Calculated properties

Calculations on a neutral W antisite on the Mo site in a sheet of WMo2O8 (33-atom cell) with GGA-PBEsol (remark: doubtful) yield a work function of 5.75 eV.
Calculations on a (0001) slab of VCo3 (about 14 Å thick) with r²SCAN (remark: doubtful) yield a work function of 5.01 eV.
With DFT-LDA, we obtain for a (1 0 0)-oriented surface of SrAgVTe3 (#11) (7.6 Å film) a work function of 4.72 eV.
Calculations on the (11-20) surface of Ti4SnBiN2 (P-6m2) (6.4 Å film) with HSE yield a work function of 3.76 eV.
With HSE, we obtain for a (101) slab of HfTiSi (about 10 Å thick (on the ordered crystal's own axes), with Ta for the outermost Ti) a work function of 3.40 eV.
Calculations on the (100) surface of EuC2 (I4/mmm) (3.8 Å film) with SCAN+rVV10 (remark: doubtful) yield a work function of 3.73 eV.
Calculations on a (1 0 0)-oriented surface of LaPdMnGe2 (#119) (6.4 Å film) with HISS yield a work function of 3.88 eV.
With rMS-RPBEl, we obtain for a (0 0 1)-oriented surface of ZrNiSi (#139) (6.5 Å film) a work function of 2.75 eV.
With r²SCAN+rVV10, we obtain for a (0 0 1)-oriented surface of ZrCo4Ge6 (#121) (4.3 Å film) a work function of 5.10 eV.
Calculations on a (1 1 0)-oriented surface of WRu2Zn (#123) (6.5 Å film) with optB88-vdW yield a work function of 5.09 eV.
With DFT-LDA, we obtain for a sheet of 4Hb-TaS2 (P63/mmc) (3 layers) a work function of 5.35 eV. Experiment gives TaS2 (P-3m1) a work function of 5.2 eV.
With HISS, we obtain for a (10-10)-oriented surface of Fe7GaAl4 (#164) (10.5 Å film) (remark: doubtful) a work function of 4.31 eV.
Calculations on the (110) surface of Zr3Pd5 (P4/mmm) (12.2 Å film) with BEEF-vdW yield a work function of 4.20 eV.
Calculations on a (10-10)-oriented surface of LaAg3Zn2 (#194) (11.8 Å film) with optPBE-vdW yield a work function of 4.10 eV.
Calculations on the (11-20) surface of LuAuSi (P-6m2) (4.3 Å film) with HSE yield a work function of 4.24 eV.
Calculations on Br substituting for Se (next to 2 Ge and 1 Sn) in a sheet of SnGeSe2 (1 in 16) with DFT-LDA (remark: doubtful) yield a work function of 4.00 eV.